Computed values

We ran rVV10 on C8H6N2O2Se4 [P-1] and found that its bulk modulus is 15 GPa. When C₁₂H₁₆Cl₂AgN₄O₈ [P1̄] is calculated with rVV10, the bulk modulus is 19 GPa. We ran HISS on the Zr-Pt-Ni compound ZrPt₂Ni [I4/mmm] and found that its bulk modulus is 231 GPa. When the Ba-Sr-Zn-In compound BaSrZn₆In [P3̄m1] (P-3m1 order with 100% unlike pairs) is calculated with DFT-PBEsol, the bulk modulus is 49 GPa. We ran PET-OMat-S (machine-learned potential) on the Ba-Au-Zn-Ga compound BaAuZn₂Ga [I4mm] and found that its bulk modulus is 48 GPa. When iridium cobalt silicide (IrCoSi) [P4/nmm] is calculated with DFT-PBEsol (remark: doubtful), the bulk modulus is 275 GPa. We ran DFT (r2SCAN) on the Zr-W compound ZrW₂ [Fd3̄m] and found that its bulk modulus is 224 GPa. We ran DFT (r2SCAN) on GaAl4Sb2As3 [I-4m2] and found that its bulk modulus is 67 GPa. When cadmium mercury zinc selenide (CdHgZn₃Se₅) [R3m] is calculated with MACE-MPA-0 (machine-learned potential), the bulk modulus is 48 GPa. When ordered MnIn₀.₅Ga₀.₅ [P4/mmm] is calculated with SevenNet-l3i5 (machine-learned potential), the bulk modulus is 66 GPa. When the Sc-Cu-Co compound ScCu₂Co [P4/mmm] is calculated with SevenNet-l3i5 (machine-learned potential), the bulk modulus is 128 GPa. When TiPt₃S₃Se₅ [P3m1] is calculated with r2SCAN+D3(BJ), the bulk modulus is 44 GPa. When dysprosium niobate (DyNbO₄) [C2/c] is calculated with PET-OMat-S (machine-learned potential), the bulk modulus is 136 GPa. We ran PET-OMAD-S (machine-learned potential) on tantalum monoboride (TaB) [Fm3̄m] (on the lattice of TaC) and found that its bulk modulus is 332 GPa. When unstrained TaB (Cmcm) is measured, the bulk modulus is 302 GPa (compression measurement). When YAlCO [R3̄m] is calculated with SevenNet-0 (machine-learned potential), the bulk modulus is 146 GPa. When the Rb-K-Mg-Bi compound Rb₂K₂MgBi₂ [R3̄m] is calculated with MACE-MPA-0 (machine-learned potential), the bulk modulus is 11 GPa.